Simulation summary

crystal & symmetry & theory & cell volume per atom [Å³ per atom] & experiment \\
\hline
Sr(IO3)2 & C2/c & r2SCAN meta-GGA & 17.6 & Sr(IO3)2 (P-1): volume 16.06 Å³/atom (296 K, diffraction) \\
lead(II) selenite & No. 9 & DFT (PBE) & 18.1 & PbSeO3 (P21/m): volume 16.00 Å³/atom (diffraction) \\
LiTl3Br6 & P-3m1 & r2SCAN+rVV10 & 30.6 & - \\
platinum monoboride & No. 187 & DFT (PBE) & 11.8 & PtB (P63/mmc): volume 9.91 Å³/atom (diffraction) \\
AuI₂Rb & No. 127 & HSE06 hybrid DFT & 45.8 & - \\
S₄SnTl₄ & No. 4 & r2SCAN meta-GGA & 30.3 & S4SnTl4 (P21/c): volume 28.52 Å³/atom (293 K, diffraction) \\
elpasolite Cs2NaYF6 & Fm-3m & PBE0 & 18.9 & - \\
As₂ClO₄Yb & No. 30 & r2SCAN meta-GGA & 14.6 & - \\